Task: estimate the AFQMC result for diamond cubic elemental silicon (geometry: r2SCAN) (remark: in a supercell of 8 atoms, carried to the infinite crystal by the RPA).
Answer: cell volume per atom 20.1 Å³ per atom
When it is measured, the volume is 20.02 Å³/atom (diffraction).

Task: estimate the r2SCAN+rVV10 result for cubic zirconium(IV) oxide (space group Fm3̄m, no. 225).
Answer: calculated min. direct gap 4.28 eV
As measured, ZrO2 (monoclinic, P21/c) has a smallest direct gap of 5.3 eV (electron energy loss spectroscopy).

Task: estimate the r²SCAN result for B1 lead monotelluride (remark: too near zero to be told from an imaginary frequency).
Answer: Γ-point TO mode frequency 18.1 cm⁻¹
When it is measured, the zone-centre TO phonon is 31 cm⁻¹ (NaCl structure).

Task: estimate the r2SCAN0 result for the bismuth magnesium vanadium oxide BiMg₂VO₆ (space group Pnma, no. 62).
Answer: formation energy per atom -2.48 eV per atom

Q: What does GGA-PBE give for trirutile nickel tantalate?
A: The εs is 34.0.
In the lab, it shows a static permittivity of 25 (ceramic, at microwave frequency).

Q: What does B3LYP give for YCrO4 (space group I41/amd)?
A: The C33 is 310 GPa, the C44 is 51.6 GPa and the C66 is 19.0 GPa.

Q: What does B3LYP give for the barium lanthanum zinc oxide BaLa₂ZnO₅ (space group I4/mcm, no. 140) (remark: of the electrons alone, at long wavelengths)?
A: The refractive index n is 2.02 and the birefringence is 0.0182.

Task: estimate the r2SCAN+D3 result for A15 PbNb₃.
Answer: total magnetic moment per atom 0.04 μB/atom

Task: estimate the PET-MAD (a learned potential that was trained on r2SCAN), at its own relaxed structure and not DFT's result for α-germanium(II) selenide.
Answer: cell volume per atom 24.8 Å³ per atom
In the lab, GeSe (Pnma) shows a volume of 22.91 Å³/atom (diffraction).

Task: estimate the HSEsol result for monoclinic NaSbS2 (space group C2/c).
Answer: formation energy per atom -0.75 eV per atom

Q: What does HSE06 give for iron(II) orthosilicate (Fe₂SiO₄) (space group Pnma, no. 62)?
A: The calculated min. direct gap is 3.21 eV.

Q: What does MS2 give for Os₂RbO₆ β-pyrochlore?
A: The cell volume per atom is 14.4 Å³ per atom.
As measured, it has a volume of 14.37 Å³/atom (300 K, diffraction).

Task: estimate the LAK result for C40 VSi2 (space group P6422).
Answer: V spin magnetic moment ms 0.27 μB

Q: What does vdW-DF2 give for hexagonal magnesium diboride?
A: The vL is 10.4 km/s, the transverse sound velocity is 6.41 km/s and the θ_Debye is 949 K.
When it is measured, the Debye temperature is 920 K (calorimetric, effective value from 300 K specific heat).

Q: What does revPBE+D3 give for iron pyrite (ferrous disulfide) (remark: of the electrons alone, at long wavelengths)?
A: The refractive index n is 4.41 and the birefringence is 0.000.
When it is measured, the refractive index is 2.5 (pyrite type, at 496 nm).

Q: What does revPBE+D3 give for ferroelectric strontium bismuth niobium oxide?
A: The lattice parameter along the a axis is 24.764 Å, the b lattice parameter is 5.563 Å and the lattice parameter c is 5.568 Å.
When SrBi2Nb2O9 (Cmc21) is measured, a = 25, b = 5.506, c = 5.506 Å (diffraction, on the paper's own axes).

Task: estimate the PBE0 result for palladium cobalt oxide delafossite.
Answer: C33 652 GPa, C44 67.4 GPa and C66 108 GPa

Q: What does B3LYP give for wurtzite beryllium monoxide (space group P6₃mc, no. 186)?
A: The εs is 7.1.
Experimentally, it has a static permittivity of 6.5 (wurtzite, 293 K, at 1 MHz).

Task: estimate the GGA-PBE result for the zinc molybdenum oxide Zn₂Mo₃O₈ (space group P6₃mc, no. 186).
Answer: lattice parameter along the a axis 5.811 Å and lattice parameter c 10.073 Å
As measured, Zn2Mo3O8 (P63mc) has a = 5.782, c = 9.934 Å (293 K, diffraction).

Task: estimate the r2SCAN, under hydrostatic pressure result for gadolinium orthoferrite (GdFeO₃).
Answer: incompressibility 191 GPa
When GdFeO3 (Pnma) is measured, the bulk modulus is 182.9 GPa (orthorhombic perovskite, single crystal, high-pressure single-crystal X-ray diffraction).

Task: estimate the LAK result for rock salt rubidium iodide (space group Fm3̄m, no. 225).
Answer: incompressibility 14 GPa
Experimentally, it has a bulk modulus of 11 GPa (295 K, average of room-temperature measurements in Landolt-Börnstein).

Q: What does HSE06 with spin-orbit coupling give for scheelite-type SrMoO4 (space group I41/a) (on the r2SCAN structure)?
A: The calculated band gap Eg is 5.24 eV.

Q: What does rev-vdW-DF2 give for trigonal tellurium (space group P3₁21, no. 152)?
A: The lattice parameter along the a axis is 4.393 Å and the lattice parameter c is 6.001 Å.
Experiment gives it a = 4.46, c = 5.95 Å (trigonal).

Q: What does r²SCAN give for Ba5In4Te4S7 (space group Imm2)?
A: The calculated min. direct gap is 1.65 eV.
When Ba5In4Te4S7 (Imm2) is measured, the band gap is 2.13 eV (optical absorption edge).